Calculated properties

In<sub>2</sub>GaAl<sub>2</sub>Sb<sub>5</sub> (No. 8) was studied in DFT (PBE), where its ρ equals 4.913 g cm⁻³, its mean nearest-neighbour (NN) spacing equals 2.729 Å, its lattice constant a equals 23.44 Å, its unit cell dimension b equals 4.516 Å, its unit cell dimension c equals 6.384 Å and its cell angle beta (conventional cell) equals 105.8 deg.
Within DFT (PBEsol), the (100) surface of ThCr2Si2-type BaPd2As2 (I4/mmm) (6.7 Å film) is found to have a density of states N(E) averaged over approximately E<sub>F</sub> ± 0.2 eV of 0.541 states/eV per atom.
CaHfO<sub>2</sub>Te (100) (No. 107) (5.7 Å thin film) was studied in DFT (r2SCAN), where its WF equals 3.30 eV.
A neutral Si vacancy (site 5 of 5) in Sn3Si5 (R3m) (32-atom cell) was studied in DFT (PBE), where its average outward movement of the atoms coordinating the defect site equals -0.189 Å and its maximum host-atom displacement equals 0.365 Å.
The (10-10) surface of Ru2B3 (P63/mmc) (10.0 Å film) was studied in DFT (PBEsol), where its WF equals 5.12 eV.
Within HSE06+D3(BJ), AlN (001) (No. 225) (4.0 Å thin film) is found to have a theoretical E<sub>g</sub> (direct) of 4.129 eV. In experiments on AlN (F-43m), the smallest direct gap is 5.93 eV (film, spectroscopic ellipsometry).
Si4C2SnGe (Pm) was studied in DFT (PBE), where its G<sub>Hill</sub> equals 76.37 GPa, its E<sub>VRH</sub> equals 184.3 GPa, its highest Γ-point phonon frequency of the simulation cell equals 726.0 1/cm and its energy relative to the composition-weighted average of Si<sub>2</sub>CGe and Si<sub>2</sub>CSn in their Pmn21 forms equals 11.85 meV/atom.
Sb substituting for Ge (site 2 of 5) in SiGe5N8 (Pm) (20% Sb) was studied in TPSS, where its total magnetic moment per cell equals 0.962 μ_B and its maximum local spin moment equals 0.298 μ_B.
Within DFT-LDA, YGaSc<sub>2</sub>Al<sub>2</sub>N<sub>6</sub> (No. 5) (remark: doubtful: it includes the strain energy of another functional's geometry) is found to have a ΔE<sub>f</sub> of -1.55 eV atom⁻¹.
Within hybrid DFT (HSE06), a two-dimensional crystal of SnSSe (No. 156) (2L) is found to have a theoretical bandgap of 1.49 eV. In the lab, SnSSe (alloy, P-3m1) shows a band gap of 1.59 eV (nanostructure, diffuse reflectance).
ZrN (10-10) (No. 194) (11.0 Å thin film) was studied in DFT (PBEsol), where its density of states N(E) averaged over approximately E<sub>F</sub> ± 0.2 eV equals 0.411 states/eV per atom.
Within r2SCAN+rVV10, NbWSSe<sub>3</sub> (No. 156) is found to have a density of states N(E) averaged over approximately E<sub>F</sub> ± 0.4 eV of 0.394 states/eV per atom.
Within DFT (PBEsol), InGa<sub>2</sub>N<sub>3</sub> (No. 36) is found to have a ΔE<sub>f</sub> of -0.38 eV atom⁻¹.
β-Ga<sub>2</sub>Se<sub>3</sub> (010) (No. 9) (11.7 Å thin film) was studied in DFT (PBEsol), where its EA equals 4.13 eV.
Within DFT (r2SCAN), Al on the Si site (Al<sub>Si</sub>) (site 1 of 2) in TiSiC<sub>2</sub> (No. 156) (1 of 8 replaced) (remark: doubtful: the moment doesn't fit the electron count, so bands are partly filled on this k-mesh) is found to have a total magnetic moment per cell of 0.746 μ_B and a maximum local spin moment of 0.062 μ_B.
A neutral S vacancy (V<sub>S</sub>) (site 4 of 5) in CdMg<sub>4</sub>S<sub>5</sub> (No. 8) (30 atoms per supercell, pure elements as reference) was studied in DFT-LDA (remark: doubtful: it includes the strain energy of another functional's geometry), where its defect formation enthalpy ΔH<sub>f</sub> equals 4.00 eV.